DFT results

With PBEsol, we obtain for Ti2Sn2O7 (C2/m) a hole mass (harmonic mean over directions) of 0.289 m_e, a shear modulus (Hill average) of 40.38 GPa, a Young's modulus (Hill average) of 106.2 GPa, a Poisson's ratio (Hill average) of 0.315 and a longitudinal speed of sound in a polycrystal of 5.656 km/s.
Calculations on MgTi2O4 (Fd-3m) (+1% uniaxial strain along [001]) with r2SCAN yield a density of 4.036 g/cm³, a mean distance to the nearest neighbour of 1.981 Å, a shortest distance from O to its first shell of neighbours of 1.955 Å, a longest distance from O to its first shell of neighbours of 2.051 Å and a mean transverse strain of -0.376 %. Measurements on unstrained MgTi2O4 (spinel, Fd-3m) find a density of 4.05 g/cm³ (pycnometry).
With HSE06, we obtain for AgCuSc2Se4 (I-42m) (+0.75% uniaxial strain along [001]) a calculated band gap of 2.33 eV.
With PET-OMat-S (machine-learned potential), we obtain for Y2Ni2Si (Immm) a formation energy of -0.65 eV/atom.
With LDA, we obtain for ordered CdS0.75Te0.25 (Cm) (remark: doubtful: the gap is so narrow that the bands may be inverted) a hole mass (harmonic mean over directions) of 0.166 m_e.
Calculations on MgGdPtGe2 (I-4m2) with MS-PBEl yield a formation energy of -0.80 eV/atom.
Calculations on TiAl (P21/m) with HSE06 (remark: doubtful: it includes the strain energy of another functional's geometry) yield a formation energy of -0.40 eV/atom. When TiAl (P4/mmm) is measured, the formation enthalpy is -72.81 kJ/mol, or -0.3773 eV/atom.
Calculations on Ta5As2P3 (P-6m2) with HSE06 yield a density of states within about 0.2 eV of the Fermi level of 0.107 states/eV per atom.
Calculations on Ta4Hf3NbC4 (P1) with r2SCAN yield a volume of 14.7 Å³/atom.
Calculations on InSb3N2As2 (P3m1) with r2SCAN+SOC (remark: doubtful: the gap is so narrow that the bands may be inverted) yield an electron effective mass of 0.59 m_e.
With vdW-DF2, we obtain for Pb2NH (P-3m1) a volume of 20.8 Å³/atom.
With SevenNet-l3i5 (machine-learned potential), we obtain for Rb2PdF5 (P4/mmm) an elastic constant C44 of 5.25 GPa, a Poisson's ratio (Hill average) of 0.307, a longitudinal speed of sound in a polycrystal of 2.849 km/s, a transverse speed of sound in a polycrystal of 1.504 km/s and an elastic Debye temperature of 182.2 K.
Calculations on CaAg2In (Fm-3m) with AM05 (remark: doubtful) yield a mean Fermi velocity of 8.000 10⁵ m/s.
Calculations on WCu (P-1) with HSE12s yield a density of states within about 0.4 eV of the Fermi level of 0.480 states/eV per atom.
With OFR2, we obtain for In5P4Sb (Imm2) (-1.2% biaxial strain in the (100) plane) an energy relative to the unstrained cell of 3.174 meV/atom and a mean in-plane stress, positive in tension of -1.486 GPa.
Calculations on P2Se (P21/m) with LDA yield a calculated smallest direct gap of 0.316 eV.
With PBEsol+DMFT, we obtain for ordered Zr0.75Ti0.25Si (Pm) a largest lasting moment of a d shell in the paramagnet of 0.080 μB, a largest instantaneous moment of a d shell of 1.623 μB and a mass enhancement of the quasiparticles of 1.052.
Calculations on ordered Y3Al0.5Ga0.5Se2 (C2/m) with PBEsol yield a calculated band gap of 0.00 eV.
Calculations on antifluorite Mg2Si (+1.5% shear strain between [001] and [110]) with LDA yield a calculated band gap of 0.15 eV. Experimentally, unstrained Mg2Si (antifluorite, Fm-3m) has a band gap of 0.77 eV (0 K).
Calculations on Rh3Co (Pm-3m) with PBEsol yield a calculated band gap of 0.00 eV.
Calculations on CdB2PbO6 (R-3) (+1.2% biaxial strain in the (10-10) plane) with PBEsol (remark: without LO-TO splitting) yield a highest zone-center phonon of 1206 cm-1.
Calculations on Zr2Ni2Si (Immm) with PBEsol yield a formation energy of -0.73 eV/atom.
Calculations on ScMnNiPt (F-43m) with MACE-MPA-0 (machine-learned potential) (remark: without LO-TO splitting) yield a highest zone-center phonon of 241 cm-1.
Calculations on Ti4Al3 (I4/mmm) with LDA yield a density of states within about 0.2 eV of the Fermi level of 1.058 states/eV per atom.
Calculations on ordered K0.5Na0.5ZnP (P-3m1) with r2SCAN yield a volume of 21.8 Å³/atom.
With LDA, we obtain for SrMgPd2Zn2 (P-3m1) a density of states within about 0.2 eV of the Fermi level of 0.416 states/eV per atom.
With TM, we obtain for Zr3TiC (Pm-3m) a formation energy of -0.27 eV/atom.
With r2SCAN, we obtain for NiPt2 (I4/mmm) a density of 17.91 g/cm³, a mean distance to the nearest neighbour of 2.596 Å, a lattice constant a of 2.745 Å, a lattice constant c of 11.05 Å and a mean distance from the Pt site to its 12 nearest neighbours of 2.728 Å.
With r2SCAN, we obtain for CdHgTe2 (P-4m2) a density of 6.670 g/cm³, a mean distance to the nearest neighbour of 2.840 Å, a mean distance from Cd to its 4 nearest neighbours of 2.838 Å and a mean distance from Hg to its 4 nearest neighbours of 2.847 Å.
With mBJ, we obtain for LiCuZnSnS2Se2 (P1) a hole mass (harmonic mean over directions) of 0.851 m_e.
Calculations on ordered In0.25Ga0.75Sb0.25As0.75 (Pm) with PBEsol yield a volume of 25.4 Å³/atom.
Calculations on K2ZnSiTe4 (I-42m) with N12 (remark: doubtful) yield a static dielectric constant of 10.5.